DFT results

Formula & Space group & Case & Functional & Remark & Result & experiment \\
\hline
Li4GeO4 & P-1 & - & rigid-ion Morse (force field) & - & wavenumber of the lowest-lying optical phonon at the Brillouin zone centre (negative if imaginary) 87.89 cm^-1 & - \\
CdO$_6$Zn$_5$ & #156 & -1.5% biaxial strain in the (0001) plane & PBE+D3 & - & calculated electronic band gap 0.26 eV & - \\
MgO$_2$Zn & #156 & at 4 GPa & HSE06@PBE & - & calculated electronic band gap 3.69 eV & MgO2Zn (alloy, P63mc): band gap = 4.5 eV (film) \\
Ag$_3$Mn & #25 & - & DFT (PBEsol) & doubtful & average band velocity magnitude at E$_F$ 5.305 10⁵ m/s & - \\
SnGeSi4 & Imm2 & - & GW (G0W0@PBEsol) & - & calculated E$_g$ (direct) 0.746 eV & - \\
Bi3SbTe6 & R3m & -1.5% biaxial strain in the (0001) plane & r²SCAN+D3(BJ) & - & lattice strain Δd/d$_0$ of the (0001) planes 1.719 % & - \\
La$_2$MnO$_6$Sn & #12 & +2% uniaxial strain along [100], other dimensions held & PET-OMat-S (machine-learned potential) & - & strain energy 3.128 meV per atom; uniaxial normal stress (compression negative) 3.494 GPa & - \\
D03 Fe$_3$Ga & - & on the lattice of Fe3Al & PET-OMat-S (machine-learned potential) & - & modulus of rigidity (Hill average) 42.17 GPa; E$_{VRH}$ 109.2 GPa; second-order elastic constant C$_{11}$ 92.19 GPa; second-order elastic constant C$_{12}$ 87.31 GPa; second-order elastic constant C$_{44}$ 129.1 GPa; Poisson's ratio from the Hill-averaged bulk and shear moduli 0.295 & - \\
W6ZnSiSe6 & P-6 & at 3 GPa & DFT (PBE) & - & atomic volume 18.4 Å³ per atom & - \\
HfO$_4$V & #18 & - & r2SCAN meta-GGA & - & atomic volume 11.0 Å³ per atom & - \\
GaIn$_2$N$_3$ & #156 & - & HSEsol & - & calculated electronic band gap 1.01 eV & - \\
1T-TiTe2 & P-3m1 & - & DFT-LDA & - & atomic volume 24.3 Å³ per atom & volume = 26.76 Å³/atom (diffraction) \\